First-principles data

At the r²SCAN+D4 level, Ta4AlC3 (space group P63/mmc) shows a B_0 of 251 GPa. Experiment gives it a bulk modulus of 261 GPa (powder, anvil cell compression).
According to BLYP, thenardite-type Cd₂SiO₄ has a B_0 of 99 GPa. When it is measured, the bulk modulus is 119.2 GPa (single crystal, 298 K, single-crystal X-ray diffraction in a diamond-anvil cell to 9.51 GPa).